DFT results

## strontium copper zinc germanide (SrCuZnGe2), thin film exposing the (100) face, about 9 Å thick (on the ordered crystal's own axes), with In for the outermost Zn
mBEEF results
theoretical bandgap: 0.00 eV

## orthorhombic LaGe (lanthanum monogermanide) (Cmcm), (100)-oriented surface, 9.1 Å film
HSE06 results
theoretical bandgap: 0.00 eV
experiment: bulk LaGe (Pnma): band gap = 0 eV (a metal, no gap)

## tetragonal Ga4NAs2Sb (100) (I-42m), 13.8 Å film
HSE06 results
theoretical bandgap: 0.00 eV

## orthorhombic Ag2GeS2Te (100) (Imm2), 6.2 Å film
HISS results
theoretical bandgap: 1.69 eV

## tetragonal Ti3FeRh2 intermetallic (P4/mmm), (110)-oriented surface, 4.1 Å film
HSE06 results
theoretical bandgap: 0.00 eV

## Ag7In3 (C2/m), (100) surface, 14.6 Å film
HISS results
theoretical bandgap: 0.00 eV

## tetragonal MoRh4Pt4 intermetallic (I4/mmm)
SOGGA results
theoretical bandgap: 0.00 eV

## monoclinic ZrPtSSe3 (Pm)
sX-LDA results
theoretical bandgap: 0.45 eV

## Cs3RbCd2Pb2 (Pm)
PBEsol results
theoretical bandgap: 0.28 eV

## Si7C (I-42m), (100) surface, 12.9 Å film
PBEsol results
theoretical bandgap: 0.00 eV

## TaMo5 (P-3m1), (10-10) surface, 11.6 Å film
HSE06 results
theoretical bandgap: 0.00 eV

## cubic Ta4InSe4S4 (001) (F-43m), 5.2 Å film
HSE06 results
theoretical bandgap: 0.00 eV

## cubic AuCu intermetallic (Pm-3m), (110)-oriented surface, 4.3 Å film
r²SCAN results
theoretical bandgap: 0.00 eV

## triclinic yttrium cobalt bromide (Y6CoBr10) (P-1)
HSE06 results
theoretical bandgap: 0.69 eV

## monoclinic nickel bismuth fluoride (NiBi2F8) (C2/m), freestanding sheet, 2 layers
r2SCAN+rVV10 results
remark: not the ground state
theoretical bandgap: 2.71 eV

## Pt2Pd7 (P-62m)
HISS results
theoretical bandgap: 0.00 eV